Q: What does r2SCAN meta-GGA give for Tl2Mo7O22 (space group C2/c)?
A: The computed E<sub>g</sub>^dir (with SOC) is 3.01 eV.

Task: estimate the r2SCAN+rVV10 result for Tl3La2YSe6 (space group C2/m).
Answer: computed E<sub>g</sub>^dir (with SOC) 1.88 eV

Q: What does r2SCAN+rVV10 give for Cd2GeTe4 (space group I-4)?
A: The computed E<sub>g</sub>^dir (with SOC) is 0.65 eV.

Q: What does r2SCAN meta-GGA give for rhombohedral Cs2 Nb3 Np1 O12 (space group R-3m)?
A: The computed E<sub>g</sub>^dir (with SOC) is 0.79 eV.

Task: estimate the r2SCAN+rVV10 result for NaPaAs2 (space group R-3m).
Answer: computed E<sub>g</sub>^dir (with SOC) 1.18 eV

Task: estimate the r2SCAN+rVV10 result for Cs2HfTe3 (space group Cmcm).
Answer: computed E<sub>g</sub>^dir (with SOC) 1.14 eV

Task: estimate the r2SCAN meta-GGA result for monoclinic Ge1 Ir1 Te1 (space group P2<sub>1</sub>).
Answer: computed E<sub>g</sub>^dir (with SOC) 0.83 eV

Q: What does r2SCAN+rVV10 give for rhombohedral I3 Rh1 (space group R-3)?
A: The computed E<sub>g</sub>^dir (with SOC) is 1.18 eV.
In the lab, I3 Rh1 (C2/m) shows an optical gap of 1.2 eV (powder).

Q: What does r2SCAN meta-GGA give for monoclinic Bi2 F8 Sn1 (space group C2/m)?
A: The computed E<sub>g</sub>^dir (with SOC) is 4.16 eV.

Task: estimate the r2SCAN meta-GGA result for monoclinic Os1 Ru1 Sb4 (space group P2/m).
Answer: computed E<sub>g</sub>^dir (with SOC) 0.73 eV

Q: What does r2SCAN meta-GGA give for BaAg2Pa2O7 (space group Immm)?
A: The computed E<sub>g</sub>^dir (with SOC) is 1.60 eV.

Q: What does r2SCAN+rVV10 give for rhombohedral Br1 I1 Rb2 (space group R-3m)?
A: The computed E<sub>g</sub>^dir (with SOC) is 4.03 eV.

Task: estimate the r2SCAN meta-GGA result for Th2TiN4 (space group Cmce).
Answer: computed E<sub>g</sub>^dir (with SOC) 0.51 eV

Q: What does r2SCAN+rVV10 give for monoclinic Bi1 Br6 Cs2 Tl1 (space group P2<sub>1</sub>/c)?
A: The computed E<sub>g</sub>^dir (with SOC) is 1.19 eV.

Q: What does r2SCAN+rVV10 give for CsKAuP (space group P21/m)?
A: The computed E<sub>g</sub>^dir (with SOC) is 0.91 eV.

Task: estimate the r2SCAN meta-GGA result for rhombohedral Cs1 O4 Pb2 (space group R3m).
Answer: computed E<sub>g</sub>^dir (with SOC) 1.98 eV

Task: estimate the r2SCAN+rVV10 result for RbTlAu2Se2 (space group Amm2).
Answer: computed E<sub>g</sub>^dir (with SOC) 1.11 eV

Task: estimate the r2SCAN meta-GGA result for monoclinic H2 O4 Ra1 Si1 (space group P2<sub>1</sub>/c).
Answer: computed E<sub>g</sub>^dir (with SOC) 4.90 eV

Task: estimate the r2SCAN+rVV10 result for orthorhombic Ca2 Se3 Sn1 (space group Immm).
Answer: computed E<sub>g</sub>^dir (with SOC) 1.45 eV

Q: What does r2SCAN+rVV10 give for BiTeSe (space group C2/m)?
A: The computed E<sub>g</sub>^dir (with SOC) is 0.26 eV.

Q: What does r2SCAN+rVV10 give for monoclinic Cs3 Te6 Th2 Tl1 (space group C2/m)?
A: The computed E<sub>g</sub>^dir (with SOC) is 1.22 eV.

Task: estimate the r2SCAN+rVV10 result for orthorhombic F3 Mo1 O2 Tl1 (space group Imma).
Answer: computed E<sub>g</sub>^dir (with SOC) 3.60 eV

Q: What does r2SCAN+rVV10 give for rhombohedral Cl3 K1 Sn1 (space group R3c)?
A: The computed E<sub>g</sub>^dir (with SOC) is 3.50 eV.

Task: estimate the r2SCAN meta-GGA result for La2YTaO7 (space group Cmcm).
Answer: computed E<sub>g</sub>^dir (with SOC) 3.99 eV

Q: What does r2SCAN meta-GGA give for monoclinic B1 Na1 Ra1 S3 (space group C2/m)?
A: The computed E<sub>g</sub>^dir (with SOC) is 2.99 eV.

Task: estimate the r2SCAN meta-GGA result for orthorhombic Ac1 Al3 Ca1 O7 (space group Cmm2).
Answer: computed E<sub>g</sub>^dir (with SOC) 4.89 eV

Task: estimate the r2SCAN+rVV10 result for tetragonal Br2 Cl4 Rb2 Th1 (space group I4/mmm).
Answer: computed E<sub>g</sub>^dir (with SOC) 4.73 eV

Task: estimate the r2SCAN+rVV10 result for orthorhombic As3 K1 Sn3 (space group Pnma).
Answer: computed E<sub>g</sub>^dir (with SOC) 0.87 eV

Task: estimate the r2SCAN+rVV10 result for AgGaSnSe4 (space group I-4).
Answer: computed E<sub>g</sub>^dir (with SOC) 1.21 eV

Q: What does r2SCAN+rVV10 give for CsTlGeS3 (space group P-1)?
A: The computed E<sub>g</sub>^dir (with SOC) is 2.35 eV.

Q: What does r2SCAN meta-GGA give for monoclinic La1 O6 Pa1 Sr2 (space group P2<sub>1</sub>/c)?
A: The computed E<sub>g</sub>^dir (with SOC) is 3.58 eV.

Task: estimate the r2SCAN+rVV10 result for Zn3AsI3 (space group Pm).
Answer: computed E<sub>g</sub>^dir (with SOC) 1.94 eV